First-principles data

Compound, Space group, System, lab value, Functional, Result
AlSc₃N₄, R3̄m, [0001] axis strained uniaxially by -1.6%, -, PBEsol, "energy relative to the unstrained cell 3.773 meV/atom; uniaxial stress, positive in tension -6.968 GPa"
indium nitride, -, -, "Vickers hardness = 11.2 GPa, Debye temperature = 660 K (298 K); InN (P63mc): C44 = 55 GPa (film, grazing-incidence inelastic x-ray scattering)", GFN1-xTB (tight binding), elastic constant C44 22.84 GPa; Poisson's ratio (Hill average) 0.335; Vickers hardness (empirical estimate) 4.310 GPa; longitudinal speed of sound in a polycrystal 4.325 km/s; transverse speed of sound in a polycrystal 2.156 km/s; elastic Debye temperature 277.8 K
GeSi₂O₆, C222, -2% (100) biaxial strain, -, HSE06@PBE, computed band gap 6.45 eV
NiCo₂FeB₄, Pm, -3% (100) biaxial strain, -, PBE, net moment 0.02 μB per atom
NbCo2NiSi2, Pmn21, -, -, PBE, volume 12.4 Å³ per atom
Ti₂CaBaO₆, Fm3̄m, +2% (110) biaxial strain, -, PBEsol, "energy relative to the unstrained cell 10.64 meV/atom; mean in-plane stress, positive in tension 6.925 GPa"
NbLuBa₂O₆, P4/mmm, "P4/mmm-ordered, unlike-pair fraction 33%", -, LDA, volume 14.2 Å³ per atom
CoBa₂Se₂O₆Cl₂, Pnnm, [010] axis strained uniaxially by -0.5%, -, MACE-MPA-0 (machine-learned potential), "energy relative to the unstrained cell 0.066 meV/atom; uniaxial stress, positive in tension -0.227 GPa"
GeSi₂N₄, Pm, -, -, PBEsol, computed smallest direct gap 3.582 eV
SnSi₅C₆, P3m1, [11̄00] axis strained uniaxially by -3%, -, PBEsol, mean transverse strain 0.524 %
HfSn₂S₅Se, P3m1, -, -, GLLB-SC, hole mass (harmonic mean over directions) 0.599 m_e
rock-salt TiC, Fm-3m, at 7.5 GPa, TiC (Fm-3m) at ambient pressure: volume = 10.13 Å³/atom (diffraction), GFN1-xTB (tight binding), volume 9.5 Å³ per atom
manganese telluride, P6₃/mmc, +2% (0001) biaxial strain, -, AM05, net moment 0.00 μB per atom
HfZrGe2O8, I-4m2, -, -, SevenNet-0+D3(BJ) (machine-learned potential), bulk modulus 199 GPa
In₂Pd₃Ni₃, R3m, pressure: 3 GPa, -, PBEsol, volume 14.0 Å³ per atom
AlPNAs, P6̄m2, at the lattice parameters of AlBNAs, -, vdW-DF-cx, density of states within about 0.2 eV of the Fermi level 0.216 states/eV per atom; mean Fermi velocity 12.00 10⁵ m/s